Calculated properties

At the r2SCAN meta-GGA level, InZnLiS₂ [R3m] shows an E_f of -0.94 eV per atom. According to derived from G0W0 from r2SCAN (with r2SCAN's spin-orbit coupling added), ilmenite SnCdO₃ [R3̄] has a computed G0W0+SOC band-gap mismatch relative to a target of 2.3 eV of 0.78 eV. According to DFT (PBE), NaHg [Fd-3m] has a magnetic moment of 0.00 μB per atom. According to DFT (PBEsol), ReNb₃ [P4/mmm] has a ρ_ph(300 K) along the most conductive axis of 5.31 μΩ·cm, a ratio of the largest to the smallest principal resistivity of 1.04, a phonon-limited electrical resistivity at 77 K from the Ziman formula of 0.67 μΩ·cm, a temperature coefficient of the phonon-limited resistivity at 300 K of 0.37 % per K, a Drude transport lifetime τ_tr at T = 300 K of 15.4 fs and a ħω_p (PBEsol) of 7.70 eV. At the DFT (PBE) level, Hf₃BaP₄ [R3̄m] shows an atomic volume of 20.9 Å^3/atom. At the r2SCAN meta-GGA level, AuAgMn₃ [P4/nmm] shows an RMS Fermi velocity v_F,rms of 5.83 10⁵ m/s. At the r2SCAN+D4 level, BiGeSBr₃ [P3m1] shows a magnetic moment of 0.00 μB per atom. At the r2SCAN meta-GGA level, YLiS₂ [P3̄m1] shows a crystallographic density D_x of 3.19 g/cc, an E_compound − E_competing phases of 59 meV/atom and an atomisation energy per atom of 4.97 eV per atom. According to r2SCAN+rVV10, CsTeSe [Cm] has an E_f of -0.76 eV per atom. At the PBEsol, harmonic level, Mg2Si [Fm-3m] shows a lowest non-acoustic phonon frequency at Γ using the PBEsol functional (negative values denote imaginary modes) of 259 1/cm, a PBEsol maximum zone-center phonon frequency without the nonanalytic term of 281 1/cm, a lowest cell-doubling zone-boundary phonon frequency from PBEsol (imaginary frequencies given as negative) of 116 1/cm, a largest imaginary phonon frequency from PBEsol (shown as negative, 0 if none) of 0 1/cm, a PBEsol highest phonon frequency ω_max of 345 1/cm and an average phonon wavenumber in GGA-PBEsol of 224 1/cm. When Mg2Si (Fm-3m) is measured, the highest zone-centre phonon is 266.9 cm⁻¹ (300 K, infrared-active TO mode). At the a calculation of effective masses (r2SCAN on HSE06's structure, without spin-orbit coupling) level, geikielite (TiMgO₃) shows a direction-averaged hole mass of 3.891 m_e, an electron density-of-states effective mass of 18.02 m_e, a minimum directional electron effective mass of 3.92 m_e, a maximum directional electron effective mass of 12.19 m_e, a splitting between the lowest and next conduction bands at the conduction band minimum of 0.27 eV and a hole DOS mass of 14.418 m_e. At the r2SCAN meta-GGA level, MoTa₂C₃ [P6₃/mmc] shows a magnetic moment of 0.00 μB per atom. According to r2SCAN meta-GGA, ordered BaMg₀.₂₅Cd₀.₇₅ [Im3̄m] has a crystallographic density D_x of 4.87 g/cc, an E_compound − E_competing phases of 16 meV/atom, an atomisation energy per atom of 1.90 eV per atom and a total DOS at the Fermi energy of 0.75 per eV per atom. According to r2SCAN meta-GGA, PtSiS [Pbca] has an E_compound − E_competing phases of 5 meV/atom. According to r2SCAN+rVV10, AuSiP [P6₃mc] has a lowest zone-center optical phonon frequency of 50 1/cm and a highest Γ-point phonon frequency including LO–TO splitting of 571 1/cm. At the r2SCAN meta-GGA level, MgMo₂CH₄ [R3̄m] shows an E_f of 0.00 eV per atom. At the HSE06 hybrid DFT level, WPbBa₂O₆ [R3̄] shows an E_f of -2.33 eV per atom. According to a learned potential, quasi-harmonic to first order, on a structure that the potential relaxed and DFT didn't, InNi₄Li [F4̄3m] has an average linear thermal expansion coefficient at 300 K (machine-learning potential) of 13.0 ×10⁻⁶ K⁻¹, a mean α_L (ML potential, 300–1000 K) of 13.9 ×10⁻⁶ K⁻¹, a Grüneisen γ (300 K, ML potential) of 1.68, a thermal pressure coefficient at 300 K from a machine-learning potential of 4.95 MPa/K, a MLIP-predicted coefficient of thermal expansion α_a at 300 K of 13.0 ×10⁻⁶ K⁻¹ and a linear thermal expansion coefficient along the b axis at 300 K from a machine-learned potential of 13.0 ×10⁻⁶ K⁻¹. According to HSE06+D3, Ta₃O₇F [Cmm2] has an E_f of -2.96 eV per atom. At the anisotropic Eliashberg theory in PBEsol level, PtCaP [I4₁md] shows a superconducting critical temperature T_c (anisotropic Migdal–Eliashberg) of 0.5 K. According to r2SCAN meta-GGA, YCa₂AgS₄ [Cmmm] has a crystallographic density D_x of 3.76 g/cc, an E_compound − E_competing phases of 17 meV/atom and an atomisation energy per atom of 4.87 eV per atom. At the r2SCAN+rVV10 level, CrSeCl [Pmma] shows an E_compound − E_competing phases of 52 meV/atom. According to HSE06 hybrid DFT, GaMgLiAs₂ [Fdd2] has a computed smallest direct band-gap energy E_g,dir of 1.78 eV. At the DD-r2SCANH level, SnCuNd₃S₇ [P6₃] (remark: 4f levels left out) shows a DD-r²SCANH E_g(min. direct) − E_g(fundamental) of 0.00 eV.